Calculated properties

Ga$_{2}$CrS$_{4}$ (P-3m1), -1.5% equibiaxial strain in (0001) / r2SCAN / net spin moment: 0.56 μB/atom
InCoMn$_{2}$ (P4mm) / PBEsol (remark: doubtful) / net spin moment: 0.49 μB/atom [experiment: InCoMn2 (F-43m): saturation moment per atom = 0.475 μB (polycrystal, 5 K, SQUID)]
AuNi$_{4}$ (R-3m), at 2 GPa / MS1 / net spin moment: 0.62 μB/atom
Co$_{6}$MoNb (P4/mmm) / LDA / net spin moment: 0.38 μB/atom
TiTa2V3N6 (P3m1), on the lattice of TiTa2Nb3N6 / HSE06 / net spin moment: 0.09 μB/atom
Pt2Ni3 (R-3m) / HISS / net spin moment: 0.81 μB/atom
RhFe$_{2}$ (Fd-3m) / LDA / net spin moment: 1.34 μB/atom
MnCd$_{3}$Se$_{4}$ (R3m) / PBEsol+SOC (remark: not the ground state) / net spin moment: 0.62 μB/atom
Au$_{4}$MnHf (C2/m), [010]–[100] shear strain: +1.5% / HSE06 / net spin moment: 0.77 μB/atom
NiFe$_{2}$Mn$_{2}$ (I4mm), +1% uniaxial deformation along [001] / HSE06 / net spin moment: 3.10 μB/atom
L12 FeNi$_{3}$, +2.4% equibiaxial strain in (001) / r2SCAN / net spin moment: 1.34 μB/atom [experiment: unstrained Fe0.25Ni0.75 (Pm-3m): saturation moment per atom = 1.22 μB (single crystal, 300 K, atomically ordered, volume magnetization)]
VZrS$_{3}$Te (P3m1) / r2SCAN+rVV10 / net spin moment: 0.20 μB/atom